Simulation summary

PBEsol run on ordered ZnS0.5Se0.5 (#156), -2.4% biaxial strain parallel to (0001) finished: energy relative to the unstrained structure = 11.56 meV atom⁻¹, average in-plane stress (σxx + σyy)/2 (tensile > 0) = -3.614 GPa
WC run on B2 ScMg, starting model isostructural with CsCl (remark: doubtful: it includes the strain energy of another functional's geometry) finished: enthalpy of formation = 0.0 eV per atom
MACE-MPA-0 (machine-learned potential) run on TiPd2NiSi4 (Pm) finished: K0 = 132 GPa
PBE run on ordered Ge0.25Si0.75 (#160) finished: theoretical Eg = 0.5 eV
PET-OMat-S (machine-learned potential) run on VNbN2 (#25) finished: K0 = 325 GPa
PBEsol run on NbMoSe4, sheet finished: density of states within about 0.2 eV of the Fermi energy = 0.681 states/eV per atom
MACE-MPA-0 (machine-learned potential) run on CuSbTe2O8 (#6) finished: cell volume per atom = 17 A^3/atom
PBEsol run on FeAlP2S6, 2D form, uniaxially strained by -1.2% along a shortest lattice vector finished: net spin moment = 0.3 μB per atom
PBE+U run on VAgLi2O3 (#136) finished: cell volume per atom = 12 A^3/atom
PBE+D3(BJ) run on Ag2Se (Fm-3m), -1.2% biaxial strain in the (001) plane finished: cell volume per atom = 21 A^3/atom [measured: unstrained Ag2Se (P212121): volume = 19.80 Å³/atom (diffraction)]
EAM (force field) run on PdFe (#221) (remark: not the ground state; without LO-TO splitting) finished: highest optical phonon frequency at Γ = 226 cm⁻¹
rev-vdW-DF2 run on NiCoI4 (#12) finished: net spin moment = 0.5 μB per atom